First-principles data

| crystal | space group | case | method | thermodynamic driving force for aqueous decomposition at pH 7 and a potential of 1.23 V [eV per atom] | proportion of atoms other than O and H forming aqueous or gaseous species at 1.23 V and pH 7 [%] | volume of O-bearing solid corrosion products normalized to the volume of material consumed (pH 7, 1.23 V) |
|---|---|---|---|---|---|---|
| Cs3CuO3 | Cmcm | pH: 7 | a Pourbaix diagram (r2SCAN, with tabulated energies of ions and oxides) | 0.93 | 75 | 0.1 |
| Tl2PbTe2 | R-3m | pH: 7 | a Pourbaix diagram (r2SCAN+rVV10, with tabulated energies of ions and oxides) | 2.47 | 13 | 0.9 |
| Na4Fe5O10 | P1 | pH: 7 | a Pourbaix diagram (r2SCAN+U, with tabulated energies of ions and oxides) | 0.27 | 44 | 0.6 |
| Cs5Cu4O9 | Immm | pH: 7 | a Pourbaix diagram (r2SCAN, with tabulated energies of ions and oxides) | 0.45 | 56 | 0.2 |